{"compound": "Mo2SSe3", "space_group": "No. 8", "system": "sheet, thickness of 2 layers", "method": "PBE+D3(BJ)", "cleaving energy [J m⁻²]": 0.57}
{"compound": "PdNi", "space_group": "No. 166", "method": "DFT-PBEsol", "density of states within about 0.2 eV of the Fermi energy [states/eV per atom]": 1.691, "⟨v_F⟩ [10⁵ m/s]": 2.729, "degree of spin polarisation around E_F [%]": -79.55}
{"compound": "MnFeP2S6", "space_group": "No. 5", "system": "sheet, thickness of 2 layers", "method": "r2SCAN+rVV10", "net magnetic moment μ [μB/atom]": 0.90}
{"compound": "In2AlP2As(010) surface", "space_group": "No. 8", "system": "6.2 Å thick film", "method": "DFT-PBEsol", "surface formation energy [J m⁻²]": 0.76}
{"compound": "ilmenite MgSnO3", "method": "DFT-PBE", "volume [Å³ per atom]": 11.7}
{"compound": "ilmenite-type LiNbO3(0001) surface", "space_group": "No. 148", "system": "4.7 Å thick film", "method": "DFT-PBE", "ionization potential (IP) [eV]": 6.79}
{"compound": "TaWSe4", "space_group": "No. 12", "system": "sheet, 1-layer", "method": "WC", "work function φ [eV]": 5.46}
{"compound": "orthorhombic PtSi", "space_group": "Pnma", "system": "(100) surface, 13.9 Å film", "method": "optB88-vdW", "work function φ [eV]": 5.06, "experiment": "PtSi (Pnma): work function 4.97 eV"}
{"compound": "Al", "space_group": "No. 225", "system": "Si_{Al}, 1 in every 27 substituted", "method": "DFT-PBE", "remark": "doubtful: it includes the strain energy of another functional's geometry", "substitution energy [eV]": 0.52}
{"compound": "Co3NiSi4", "space_group": "R3", "method": "DFT-PBE", "unit-cell parameter a [Å]": 6.274, "length of lattice vector c [Å]": 7.724}
{"compound": "Pd2InSb", "space_group": "No. 51", "method": "DFT-PBE", "density of states within about 0.2 eV of the Fermi energy [states/eV per atom]": 0.364}
{"compound": "InAlPSb", "space_group": "R3m", "system": "(11-20) surface, 6.3 Å film", "method": "DFT-PBEsol", "electron affinity χ [eV]": 4.89}
{"compound": "Nb2TaCN2", "space_group": "No. 107", "system": "S_{N} (next to 2 Nb and 4 Ta), 1 in every 10 substituted", "method": "optB88-vdW", "density of states within about 0.4 eV of the Fermi energy [states/eV per atom]": 0.380}
{"compound": "GaB2Al3As6", "space_group": "P31m", "method": "DFT-PBEsol", "heat of formation [eV atom⁻¹]": -0.13}
{"compound": "YScAl2N4", "space_group": "No. 65", "method": "SevenNet-l3i5 (machine-learned potential)", "remark": "doubtful: the cell and its end members may not have kept one structure", "mixing energy relative to YSc3N4 and YAl3N4 in the Cmmm structure [meV/atom]": 159.8}
{"compound": "InS", "space_group": "No. 12", "system": "sheet, thickness of 2 layers", "method": "PBE+D3(BJ)", "hole effective mass (harmonic mean over directions) [m_0]": 1.275}
{"compound": "Mg2CdS3", "space_group": "No. 36", "method": "rev-vdW-DF2", "remark": "doubtful: it includes the strain energy of another functional's geometry", "mixing energy relative to CdS and MgS in the P63mc structure [meV/atom]": 0.289}
{"compound": "In3PSb2(11-20) surface", "space_group": "No. 156", "system": "4.5 Å thick film", "method": "DFT-PBE", "surface formation energy [J m⁻²]": 0.29}
{"compound": "2H-WTe2", "space_group": "P63/mmc", "system": "sheet, 1 layer", "method": "vdW-DF2", "electron band mass [m_0]": 0.32}
{"compound": "CrB-type CaSi", "method": "DFT-PBEsol", "unit-cell parameter a [Å]": 4.479, "lattice parameter b [Å]": 10.68, "length of lattice vector c [Å]": 3.869, "calculated density [g/cm^3]": 2.447, "⟨d_NN⟩ [Å]": 2.744, "minimum interatomic distance [Å]": 2.434, "experiment": "a = 4.59, b = 10.795, c = 3.91 Å (diffraction, on the paper's own axes), density 2.386 g/cm³ (X-ray)"}
{"compound": "Mo3SeS5", "system": "sheet", "method": "DFT-PBEsol", "remark": "doubtful", "ionization potential (IP) [eV]": 6.05}
{"compound": "MgAl4(001) surface", "space_group": "No. 12", "system": "12.5 Å thick film", "method": "AM05", "density of states within about 0.2 eV of the Fermi energy [states/eV per atom]": 0.404}
{"compound": "Mg2ZnCl6", "system": "sheet", "method": "DFT-HSE06", "ionization potential (IP) [eV]": 8.92}
{"compound": "Ge2SiN4", "space_group": "No. 6", "system": "neutral V_{Si} (site 2 of 2), periodic cell with 42 atoms", "method": "DFT (LDA)", "remark": "doubtful: the moment doesn't fit the electron count, so bands are partly filled on this k-mesh", "net spin magnetic moment per cell [μB]": 3.889, "largest local spin magnetic moment μ_spin [μB]": 0.701}
{"compound": "PbMgSeTe", "space_group": "No. 160", "system": "Bi_{Pb}, 1 in every 7 substituted", "method": "r2SCAN+rVV10", "substitution energy [eV]": 1.54}
{"compound": "In4SbP3", "space_group": "No. 215", "system": "neutral V_{In}, periodic cell with 32 atoms", "method": "r2SCAN+rVV10", "remark": "doubtful", "net spin magnetic moment per cell [μB]": 0.483, "largest local spin magnetic moment μ_spin [μB]": 0.038}
{"compound": "Ag4LiZn3", "space_group": "Im-3m", "method": "DFT (LDA)", "remark": "doubtful: it includes the strain energy of another functional's geometry", "mixing energy relative to AgZn and AgLi in the Pm-3m structure [meV/atom]": -38.09}
{"compound": "GaAl5Sb6", "space_group": "No. 8", "system": "neutral V_{Sb} (site 6 of 6), periodic cell with 36 atoms", "method": "DFT-r2SCAN", "remark": "doubtful", "net spin magnetic moment per cell [μB]": 0.250, "largest local spin magnetic moment μ_spin [μB]": 0.032}
{"compound": "rock-salt SnAs", "space_group": "Fm-3m", "system": "(110) surface, 8.1 Å film", "method": "DFT-PBE", "remark": "doubtful", "density of states within about 0.2 eV of the Fermi energy [states/eV per atom]": 0.534}
{"compound": "MnFe2Co", "space_group": "P2/m", "method": "DFT-PBE", "heat of formation [eV atom⁻¹]": 0.06}
{"compound": "InGaSe2", "space_group": "R3m", "system": "neutral Se vacancy (next to 3 In), under -1.6% of biaxial strain in the (0001) plane (on the ordered crystal's own axes), 28-atom cell, from the pure elements", "method": "PBE+D3(BJ)", "formation energy [eV]": 1.51}
{"compound": "Hf2TaNbV8", "space_group": "R3m", "method": "PW91", "remark": "doubtful", "density of states within about 0.4 eV of the Fermi energy [states/eV per atom]": 1.469}